DFT-HSE06 gives the (100) facet of ordered Zr0.5Ti0.5O2 in Pmma (3.9 Å film) a calculated energy band gap of 4.5 eV. As measured, bulk Zr0.5Ti0.5O2 (alloy, Pbcn) has a band gap of 3.65 eV (diffuse reflectance at room temperature).